[SCAN] Al3As2Sb in Immm (remark: doubtful: it includes the strain energy of another functional's geometry): energy of formation = -0.1 eV/atom
[r²SCAN] Lu2Ni2O7 in Fd-3m: energy of formation = -2.3 eV/atom
[r²SCAN] Ge4Hf3 in Cmcm: energy of formation = -0.5 eV/atom
[mBEEF] C2Cl6CuO6S2 in P-1 (remark: doubtful: it includes the strain energy of another functional's geometry): energy of formation = -0.7 eV/atom
[RPA@r2SCAN] Co3Mo2Ni3 in P-6m2: energy of formation = 0.0 eV/atom
[PBEsol] O5RuW in C2/c: energy of formation = -1.5 eV/atom
[SevenNet-l3i5 (machine-learned potential)] Ni3AuCu2Sn2 in Amm2: energy of formation = -0.1 eV/atom
[PBEsol] SrTiPb2O6 in P4mm: energy of formation = -2.1 eV/atom
[HSE06] NiAs-type PtSb in P6_3/mmc: energy of formation = -0.5 eV/atom; vs measured: formation enthalpy = -105 kJ/mol, or -0.545 eV/atom (298.15 K, direct synthesis calorimetry)
[r2SCAN+rVV10] Hf3NbSe7Te in P3m1: energy of formation = -1.3 eV/atom
[OFR2] Nb2Pt2Se5Te3 in P3m1 (remark: doubtful: it includes the strain energy of another functional's geometry): energy of formation = -0.5 eV/atom
[vdW-DF] AsCuPdSbSr in P4/nmm (remark: doubtful: it includes the strain energy of another functional's geometry): energy of formation = -0.6 eV/atom
[TM] AuGa4PdSc2 in Amm2: energy of formation = -0.7 eV/atom
[LDA] PdTe in F-43m (remark: doubtful: it includes the strain energy of another functional's geometry): energy of formation = 0.0 eV/atom; vs measured: PdTe (P63/mmc): formation enthalpy = -9 kcal/mol (298 K)
[PET-OMAD-S+D3(BJ) (machine-learned potential)] As4Ga4HgSe in R3m: energy of formation = -0.2 eV/atom
[PET-OMat-S (machine-learned potential)] CoNi5Pt2 in Cmmm: energy of formation = -0.1 eV/atom